Q: What does DFT-r2SCAN give for layered hexagonal (held flat) Al0.75Sc0.25N with Ga on 8.33% of the cation sites (clamped to the wurtzite phase's (0001) plane at +3% biaxial strain, one quasi-random Al32Sc12Ga4N48 cell) (remark: not checked against measurements)?
A: The cell parameter a is 3.324 Å and the c is 4.385 Å.

Task: estimate the DFT-PBEsol result for Mg and W co-doped wurtzite GaN (37.5% and 12.5% of cation sites, respectively) (stress-free, one quasi-random Ga24Mg18W6N48 cell) (remark: not checked against measurements).
Answer: cell parameter a 3.304 Å and c 5.201 Å

Task: estimate the DFT-PBEsol result for rock salt GaN with Be on 8.33% of the cation sites and O on 8.33% of the anion sites (stress-free, one quasi-random Ga44Be4N44O4 cell) (remark: not checked against measurements).
Answer: cell parameter a 4.212 Å

Q: What does DFT (LDA) give for rutile TiO2 with 2 Ti replaced by Al and 1 oxygen vacancy in a supercell of 16 formula units (lowest arrangement found, (100) film at 0% biaxial strain, space group Fmm2, the ideal rutile cell's axes) (remark: not checked against measurements; functionals give different space groups)?
A: The lattice parameter along the a axis is 4.536 Å, the lattice constant b is 4.536 Å, the lattice constant c is 2.912 Å, the cell volume per formula unit is 29.96 Å3 and the largest cell-angle deviation Δθ_max from 90° is 1.1 deg.

Q: What does DFT (LDA) give for rutile TiO2 with 2 Ti replaced by Al and 1 oxygen vacancy in a supercell of 8 formula units (lowest arrangement found, (101) film strained 50% of the way to the lattice of RuO2, space group P1, the ideal rutile cell's axes) (remark: not checked against measurements)?
A: The lattice parameter along the a axis is 4.520 Å, the lattice constant b is 4.468 Å, the lattice constant c is 2.931 Å, the cell volume per formula unit is 29.58 Å3 and the largest cell-angle deviation Δθ_max from 90° is 1.7 deg.

Q: What does r²SCAN+rVV10 give for the (10-10)-plane 180° domain wall of wz-Al0.583Mg0.278Ta0.139N (the zigzag inversion boundary IDB*, one random arrangement of 216 sites)?
A: The single-domain lattice constant a is 3.237 Å and the c (single domain) is 5.029 Å.

Task: estimate the r²SCAN+rVV10 result for the 8-formula-unit perovskite SrTiO3 cell containing 2 Gd in place of Sr and 1 vacant Sr site (lowest arrangement found, stress-free, space group Pmm2, pseudocubic axes a ≤ b ≤ c) (remark: not checked against measurements).
Answer: lattice parameter along the a axis 3.846 Å, lattice constant b 3.846 Å, lattice constant c 3.963 Å, cell volume per formula unit 58.62 Å3 and mean bridging-anion bond angle between neighbouring octahedra 162.0 deg

Q: What does r²SCAN+rVV10 give for wurtzite AlN with Sc on 8.33% of the cation sites ((0001) film at -3% biaxial strain, one quasi-random Al44Sc4N48 cell) (remark: not checked against measurements)?
A: The cell parameter a is 3.047 Å and the c is 5.087 Å.

Q: What does DFT-r2SCAN give for AlN (wurtzite), Y content 33.3% of cation sites ((0001) film at 0% biaxial strain, one quasi-random Al32Y16N48 cell) (remark: not checked against measurements)?
A: The cell parameter a is 3.350 Å and the c is 5.182 Å.

Q: What does r²SCAN+rVV10 give for Zn and Si co-doped wurtzite Al0.75Sc0.25N (2.08% and 2.08% of cation sites, respectively) (stress-free, one quasi-random Al34Sc12SiZnN48 cell) (remark: not checked against measurements)?
A: The cell parameter a is 3.216 Å and the c is 5.012 Å.

Task: estimate the r²SCAN+rVV10 result for wurtzite GaN with Gd on 8.33% of the cation sites ((0001) film at -1% biaxial strain, one quasi-random Ga44Gd4N48 cell) (remark: not checked against measurements).
Answer: cell parameter a 3.203 Å and c 5.254 Å

Q: What does r²SCAN+rVV10 give for anatase-type TiO2 doped with 2 Ti-site Sc and 2 O-site Cl per 8 formula units (lowest arrangement found, stress-free, space group P1, the ideal anatase cell's axes a ≤ b) (remark: not checked against measurements)?
A: The lattice parameter along the a axis is 3.798 Å, the lattice constant b is 3.825 Å, the lattice constant c is 11.444 Å, the cell volume per formula unit is 41.03 Å3 and the largest cell-angle deviation Δθ_max from 90° is 9.2 deg.

Task: estimate the DFT-PBEsol result for anatase-type TiO2 with Hf occupying 6 of the Ti sites in 8 formula units (one quasi-random cell, stress-free, space group C2/m, the ideal anatase cell's axes a ≤ b) (remark: not checked against measurements).
Answer: lattice parameter along the a axis 3.929 Å, lattice constant b 3.931 Å, lattice constant c 10.318 Å, cell volume per formula unit 39.83 Å3 and largest cell-angle deviation Δθ_max from 90° 0.2 deg

Q: What does r²SCAN+rVV10 give for layered hexagonal (held flat) AlN with Zn on 8.33% of the cation sites and Si on 8.33% of the cation sites (clamped to the wurtzite phase's (0001) plane at +3% biaxial strain, one quasi-random Al40Zn4Si4N48 cell) (remark: not checked against measurements)?
A: The cell parameter a is 3.194 Å and the c is 4.298 Å.

Q: What does DFT (LDA) give for wurtzite AlN doped with Si (6.25% of cation sites), charge-compensated by cation vacancies (2.08% of cation sites) ((0001) film at +2% biaxial strain, one quasi-random Al44Si3N48 cell) (remark: not checked against measurements)?
A: The cell parameter a is 3.142 Å and the c is 4.874 Å.

Q: What does DFT (LDA) give for perovskite SrTiO3 with 1 Ti replaced by Zr in a supercell of 4 formula units ((111) film at +2% biaxial strain, space group P1, pseudocubic axes a ≤ b ≤ c) (remark: not checked against measurements; for one orientation of the dopants)?
A: The lattice parameter along the a axis is 3.930 Å, the lattice constant b is 3.933 Å, the lattice constant c is 3.963 Å, the cell volume per formula unit is 61.21 Å3, the mean bridging-anion bond angle between neighbouring octahedra is 164.9 deg and the largest cell-angle deviation Δθ_max from 90° is 1.6 deg.

Task: estimate the DFT (LDA) result for TiO2:S (rutile, 1 S_O in 8 f.u.) (stress-free, space group Cm, the ideal rutile cell's axes a ≤ b) (remark: not checked against measurements).
Answer: lattice parameter along the a axis 4.634 Å, lattice constant b 4.658 Å, lattice constant c 2.956 Å, cell volume per formula unit 31.86 Å3 and largest cell-angle deviation Δθ_max from 90° 2.8 deg

Q: What does r²SCAN+rVV10 give for planar-constrained hexagonal h-GaN with 8.33% of the cations replaced by Ca and 8.33% by Si (stress-free, one quasi-random Ga40Ca4Si4N48 cell) (remark: not checked against measurements)?
A: The cell parameter a is 3.361 Å and the c is 4.574 Å.

Q: What does DFT-r2SCAN give for CaAuCd (Pnma) (axes b < a < c)?
A: The unit-cell edge length a is 7.363 Å, the lattice constant b is 4.359 Å and the lattice constant c is 8.795 Å.

Task: estimate the DFT-r2SCAN result for layered hexagonal (held flat) AlN with La on 25% of the cation sites (stress-free, one quasi-random Al36La12N48 cell) (remark: not checked against measurements).
Answer: cell parameter a 3.508 Å and c 4.741 Å

Task: estimate the DFT-PBEsol result for NaCl-type AlN with 12.5% Zn and 12.5% Ti substitution on the cation sublattice (stress-free, one quasi-random Al36Zn6Ti6N48 cell) (remark: not checked against measurements).
Answer: cell parameter a 4.108 Å

Task: estimate the DFT-r2SCAN result for Mg and Hf co-doped wurtzite AlN (16.7% and 16.7% of cation sites, respectively) ((0001) film at -2% biaxial strain, one quasi-random Al32Mg8Hf8N48 cell) (remark: not checked against measurements).
Answer: cell parameter a 3.175 Å and c 5.141 Å

Q: What does DFT-HSE06 give for wurtzite GaN with As on 8.33% of the anion sites (stress-free, Ga48N44As4 cell) (remark: not checked against measurements)?
A: The cell parameter a is 3.250 Å and the c is 5.286 Å.

Q: What does DFT-r2SCAN give for HfRuSb (F-43m)?
A: The unit-cell edge length a is 6.284 Å.

Task: estimate the DFT-r2SCAN result for the planar-constrained layered hexagonal phase of Al0.67Sc0.33N with 2.08% of the cations replaced by Mg and 2.08% of the anions by O (stress-free, one quasi-random Al31Sc16MgN47O cell) (remark: not checked against measurements).
Answer: cell parameter a 3.437 Å and c 4.291 Å

Task: estimate the DFT-r2SCAN result for C15 ZrMo2 (Fd-3m).
Answer: unit-cell edge length a 7.594 Å
Experiment gives it a = 7.6 Å (C15).

Task: estimate the r²SCAN+rVV10 result for a (100) superlattice of rutile TiO2 and ZrO2 (5 and 1 cation planes in turn, stress-free, space group P2, the ideal rutile cell's axes) (remark: not checked against measurements; the rutile cell can't hold a distortion that may lower it).
Answer: lattice parameter along the a axis 4.632 Å, lattice constant b 4.620 Å, lattice constant c 3.014 Å, cell volume per formula unit 32.25 Å3 and largest cell-angle deviation Δθ_max from 90° 0.1 deg

Task: estimate the DFT-r2SCAN result for a random bcc Mo0.917Ti0.083 alloy.
Answer: cell length a 3.150 Å, Mo-Mo bond length (average) 2.725 Å, mean nearest-neighbour Mo-Ti distance 2.741 Å and Ti-Ti bond length (average) 2.784 Å

Q: What does DFT-r2SCAN give for Al0.75Sc0.25N (wurtzite), La content 8.33% of cation sites ((0001) film at +3% biaxial strain, one quasi-random Al32Sc12La4N48 cell) (remark: not checked against measurements)?
A: The cell parameter a is 3.395 Å and the c is 4.942 Å.

Task: estimate the DFT-PBEsol result for hexagonal LuRu3B2 (No. 191) (remark: the lattice has imaginary phonons at 295 K in one or more functionals).
Answer: unit-cell edge length a 5.4194 Å and lattice constant c 2.987 Å
In experiments on it, a = 5.448, c = 3.014 Å (powder X-ray diffraction).

Task: estimate the DFT-r2SCAN result for trigonal SrGe2.
Answer: unit-cell edge length a 4.124 Å and lattice constant c 5.164 Å
When it is measured, a = 4.104, c = 5.165 Å (experimental value quoted from Evers et al.).

Task: estimate the DFT (LDA) result for GaN (wurtzite), In content 16.7% of cation sites ((0001) film at 0% biaxial strain, one quasi-random Ga40In8N48 cell) (remark: not checked against measurements).
Answer: cell parameter a 3.211 Å and c 5.226 Å